First-principles data

When Cs2SO4 (Pnma) is calculated with BEEF-vdW, the unit-cell parameter a is 8.560 Å, the b-axis lattice constant is 6.408 Å and the length of lattice vector c is 11.283 Å. In the lab, Cs2SO4 (Pnma) shows a = 8.239, b = 6.256, c = 10.937 Å (diffraction, on the paper's own axes).